Computed values

| crystal | space group | system | method | remark | result | experiment |
|---|---|---|---|---|---|---|
| SnPtS4 | - | sheet | DFT-LDA | - | calculated E_gap 1.13 eV | - |
| cubic Lu3ZrN4 | Pm-3m, #221 | - | r2SCAN meta-GGA | doubtful | density of states within about 0.2 eV of the Fermi energy 0.126 states/eV per atom | - |
| tetragonal In4NPAs2 | P-42m, #111 | - | PET-OMat-S (machine-learned potential) | - | cell volume per atom 24.9 Å³/atom | - |
| orthorhombic NiCrAlO4 | Imma, #74 | - | r2SCAN meta-GGA | - | total magnetic moment per atom 0.00 μB per atom | - |
| PtNi3Ga4 | R3 | - | PW91 | - | enthalpy of formation -0.42 eV/atom | - |
| monoclinic YInGa2Al2Sb6 | Cm, #8 | - | DFT (PBEsol) | - | mean radius of the first coordination shell around the antimony site 2.729 Å | - |
| orthorhombic SrVBO4 | Ccc2, #37 | - | r2SCAN meta-GGA | - | maximum site-projected spin moment 1.860 μB | - |
| β-Zr2N2S | - | - | r2SCAN meta-GGA | - | cell volume per atom 14.6 Å³/atom | volume 14.47 Å³/atom (diffraction) |
| orthorhombic BaSrZrHfO6 | Pmmm, #47 | - | HSE03 | - | calculated E_gap 4.73 eV | - |
| trigonal SrGaAl2As | P3m1, #156 | - | MACE-MPA-0 (machine-learned potential) | - | cell volume per atom 23.9 Å³/atom | - |
| cubic InAlO3 | Pm-3m, #221 | - | DFT (PBE) | - | compression modulus 181 GPa | - |
| monoclinic In4Ga2P3As3 | Cm, #8 | - | SCAN | doubtful: it includes the strain energy of another functional's geometry | enthalpy of formation -0.34 eV/atom | - |
| monoclinic In2GaAlP4 | Cm, #8 | - | DFT (PBE) | - | enthalpy of formation -0.37 eV/atom | - |
| hexagonal ordered W0.4Mo0.6N | P-6m2, #187 | - | PET-MAD-S 1.6 (machine-learned potential) | - | shear modulus (VRH average) 109.5 GPa; VRH-averaged elastic modulus E 292.6 GPa; C11 468.7 GPa; C12 188.5 GPa; C13 202.1 GPa; C33 567.7 GPa | - |
| SnO2 | P3121 | - | PW91 | - | cell volume per atom 18.3 Å³/atom | SnO2 (P42/mnm): volume 11.92 Å³/atom (diffraction) |
| orthorhombic NaLiNb2O6 | Cmmm, #65 | - | DFT (PBE) | - | unit-cell parameter a 7.717 Å; lattice constant b 7.761 Å; lattice parameter c 3.966 Å; density 4.358 g/cm^3; nearest-neighbor distance averaged over all atoms 2.083 Å | - |
| hcp Ag | - | under uniaxial strain of +0.5% in the [0001] direction | DFT-LDA | - | density of states within about 0.2 eV of the Fermi energy 0.285 states/eV per atom; energy relative to the unstrained structure 0.159 meV per atom; σ (uniaxial, tension positive) 0.740 GPa | - |
| tetragonal Ti2TaWRu4 | P4/mmm, #123 | - | rev-vdW-DF2 | doubtful: it includes the strain energy of another functional's geometry | enthalpy of formation -0.35 eV/atom | - |
| scheelite-type NaReO4 | - | biaxial ε_∥ = +1.2%, (001) plane | DFT (PBEsol) | - | unit-cell parameter a 5.448 Å; lattice parameter c 11.43 Å; density 5.349 g/cm^3; nearest-neighbor distance averaged over all atoms 1.874 Å; d_min(O–first shell) 1.752 Å; longest O–neighbour distance in the first coordination sphere 1.752 Å | unstrained NaReO4 (I41/a): density 5.39 g/cm³ (298 K); unstrained NaReO4 (scheelite type, I41/a): a = 5.36, c = 11.72 Å |
| rhombohedral ReIrCu2As6 | R-3, #148 | at 4 gigapascals | DFT (PBEsol) | - | unit-cell parameter a 6.108 Å; lattice parameter c 15.26 Å; density 9.651 g/cm^3; nearest-neighbor distance averaged over all atoms 2.423 Å; ⟨d_NN⟩ (As site, 3-fold coordination) 2.447 Å | - |
| Ta3V3GaGe | R3 | - | DFT (PBE) | - | density of states within about 0.2 eV of the Fermi energy 1.559 states/eV per atom | - |
| rhombohedral RhPt | R-3m, #166 | - | DFT (PBE) | - | density of states within about 0.2 eV of the Fermi energy 1.773 states/eV per atom; Fermi velocity averaged over the Fermi surface 4.083 10⁵ m/s | - |
| rhombohedral PbZnTe2 | R3m, #160 | - | DFT (PBE) | - | min. optical phonon freq. at Γ (imag. as negative) 22.03 1/cm | - |
| rhombohedral LaLuAl2O6 | R32, #155 | biaxial ε_∥ = -1.2%, (0001) plane | rSCAN | doubtful | hole effective mass (harmonic mean over directions) 1.728 m0 | - |